DFT results

| Formula | Symmetry | System | Theory | Remark | Highest Γ-point phonon frequency [cm^-1] | expt. |
|---|---|---|---|---|---|---|
| ZnCdMg₄S₆ | P2/m | - | r2SCAN | without LO-TO splitting | 380 | - |
| γ-InSe | - | +1.2% biaxial strain in the (0001) plane | r²SCAN+D3(BJ) | without LO-TO splitting | 224 | unstrained InSe (gamma (layered), R3m): highest zone-centre phonon = 227 cm⁻¹ (Raman) |
| B4PAsSb2 | Pmm2 | - | PET-OMat-S (machine-learned potential) | without LO-TO splitting | 681 | - |
| Mn2FePd | Pmm2 | at 4 GPa | PBEsol | doubtful; without LO-TO splitting | 297 | - |
| ZrGeO4 | I41/a | +0.75% biaxial strain in the (001) plane | PET-MAD-S 1.6 (machine-learned potential) | without LO-TO splitting | 772 | unstrained ZrGeO4 (I41/a): highest zone-centre phonon = 802 cm⁻¹ (powder, Raman spectroscopy) |
| In₂AsSb | R3̄m | - | PET-OMAD-S (machine-learned potential) | without LO-TO splitting | 125 | - |
| AgGa4AlSe8 | P-42m | - | SevenNet-l3i5+D3(BJ) (machine-learned potential) | without LO-TO splitting | 371 | - |
| CdCo2P2 | I4/mmm | +1.5% biaxial strain in the (100) plane | PBEsol | without LO-TO splitting | 457 | - |